crystal & symmetry & case & method & remark & result & measured \\
\hline
tetragonal Cr₂B & - & F at the B position, sublattice concentration 1/8 & GGA-PBEsol & - & DOS near EF (about ±0.4 eV) 0.992 states/eV per atom & - \\
TaSn3S8 & P-3m1 & neutral S vacancy (site 1 of 4), 36-atom cell & HSE06+D3(BJ) & - & DOS near EF (about ±0.4 eV) 0.128 states/eV per atom & - \\
CaCrO3 & Pnma & - & optPBE-vdW & not the ground state & DOS near EF (about ±0.4 eV) 0.528 states/eV per atom; spin polarization ratio near the Fermi energy 95.99 %; maximum site-projected spin moment 1.883 μ_B & ordered moment 1.2 μB (perovskite, for Cr, quoted experimental value) \\
RuRh₄Pt₇ & P3̄m1 & Pd at the Rh position (site 1 of 2), 6.25% Pd-doped & HSE & - & DOS near EF (about ±0.4 eV) 1.112 states/eV per atom & - \\
Y2Co3Ge & P63/mmc & neutral Co-on-Ge antisite, 36-atom cell & r2SCAN+rVV10 & - & DOS near EF (about ±0.4 eV) 0.729 states/eV per atom; spin polarization ratio near the Fermi energy -36.32 %; total magnetization of the cell 21.92 μ_B; maximum site-projected spin moment 1.747 μ_B & - \\
GeSbTe₃ & - & two-dimensional structure & r2SCAN+SOC & - & DOS near EF (about ±0.4 eV) 0.479 states/eV per atom & - \\
Ti₂Ru₃RhAl₂ & Pmm2 & neutral Ru vacancy (next to 2 Al and 6 Ti), 32-atom supercell & GGA-PBEsol & - & DOS near EF (about ±0.4 eV) 0.416 states/eV per atom & - \\
Nb₃S₄ & P6₃/m & Sn at the Nb position, sublattice concentration 1/12 & r²SCAN & - & DOS near EF (about ±0.4 eV) 0.367 states/eV per atom & - \\
Ga4NP2Sb & Pmm2 & - & GGA-PBEsol & - & DOS near EF (about ±0.4 eV) 0.179 states/eV per atom & - \\
ScCoAl₅ & P4/mmm & neutral Al vacancy (12-fold site), 28-atom supercell & r2SCAN+rVV10 & - & DOS near EF (about ±0.4 eV) 0.356 states/eV per atom & - \\
Y₃GeTe₂ & P3̄m1 & - & WC & - & DOS near EF (about ±0.4 eV) 0.345 states/eV per atom & - \\
FeIrPt₆ & C2/m & Al at the Fe position, sublattice concentration 1/4 & GGA-PBEsol & - & DOS near EF (about ±0.4 eV) 0.894 states/eV per atom; spin polarization ratio near the Fermi energy 4.62 %; total magnetization of the cell 13.74 μ_B; maximum site-projected spin moment 3.217 μ_B & - \\